First-principles data

Crystal  Space group  Case  Method  Volume [Å³/atom]  observed
magnesium metagermanate  No. 155  -  HSE06  9.6  MgGeO3 (C2/c): volume 10.88 Å³/atom (293 K, diffraction)
Mn2CoPb3  No. 65  -  PET-OMat-S (machine-learned potential)  20.5  -
HgMg2ZnTe4  No. 25  -  LDA  31.9  -
C8H12N4  No. 2  -  HSE06+D3  9.4  volume 9.86 Å³/atom (183 K, diffraction)
Au3InSb2  Cmcm  +1% uniaxial strain along [100]  SCAN  22.6  -
InGaAs2  P3m1  +1.6% biaxial strain in the (10-10) plane  GFN1-xTB (tight binding)  25.8  -
Bi3InS6  No. 160  -  MACE-MPA-0+D3(BJ) (machine-learned potential)  24.9  -
Ga3Al3P4N2  No. 156  -2.4% (11-20) biaxial strain  PET-OMat-S+D3(BJ) (machine-learned potential)  16.2  -
Mg2AgF5  No. 63  -  PBEsol  12.5  -
Au2Pb  No. 225  -  OFR2  24.0  Au2Pb (Fd-3m): volume 20.75 Å³/atom (diffraction)
CaAg6Sn2  No. 123  -  r2SCAN-L  21.8  -
CsHg2AlTe4  No. 23  -  r²SCAN  40.2  -
VMo2  P21/m  -  r²SCAN  14.9  -
C4OS5  Pc  at 4 GPa  HSE06+D3  15.3  C4OS5 (Pc) at ambient pressure: volume 18.66 Å³/atom (294 K, diffraction)
C4H4Cl2HgN2O  No. 14  under 1.5 GPa pressure  r2SCAN+D3(BJ)  12.1  C4H4Cl2HgN2O (P21/c) at ambient pressure: volume 13.60 Å³/atom (295 K, diffraction)
Ti4GaC2O  No. 187  -  SG4  11.5  -